Computed values

Crystal	Space group	System	Theory	Result	lab value
ordered Mg0.25Zn0.75O	P3m1	-	DFT-LDA	theoretical bandgap energy 1.16 eV	Mg0.25Zn0.75O (alloy, P63mc): band gap = 3.83 eV (film, optical absorption)
MnP-type NiGe	-	+2% strain applied along the [010] axis	GGA-PBE	D(E) averaged from about 0.2 eV below to about 0.2 eV above EF 0.305 states/eV per atom; energy relative to the unstrained structure 1.843 meV/atom; uniaxial stress (tension positive) 1.981 GPa	-
Li2NiZrO4	C2/m	-0.8% uniaxial strain along [010]	PW91	reciprocal of the direction-averaged inverse hole effective mass 1.413 m_e; largest atomic spin magnetic moment 1.527 μB; energy relative to the unstrained structure 0.532 meV/atom; uniaxial stress (tension positive) -2.105 GPa	-
Ga2TeSe	P-3m1	+1.5% uniaxial strain along [1-100]	r²SCAN+rVV10	lowest zone-centre optic mode frequency (negative when imaginary) 24.31 1/cm	-
Mg4PbSiO8	F-43m	-	SCAN	mean atomic volume 10.6 Å³/atom	-
ordered Ge0.5Si0.5S2	I-4	-	PBE+D3(BJ)	theoretical lowest direct bandgap 2.601 eV	-
Mg2SnSiO6	R3	+3% uniaxial strain along [0001]	MACE-MPA-0 (machine-learned potential)	energy relative to the unstrained structure 6.298 meV/atom; uniaxial stress (tension positive) 6.371 GPa	-
orthorhombic ZnSiN2	Pna21	-	r²SCAN	lattice parameter a 5.237 Å; b-axis lattice constant 6.258 Å; c-axis length 5.025 Å; mass density 4.900 g/cm3; average nearest-neighbour interatomic distance 1.813 Å; minimum first-shell distance around Zn 2.032 Å	a = 5.246, b = 6.28, c = 5.022 Å (powder XRD, on the paper's own axes)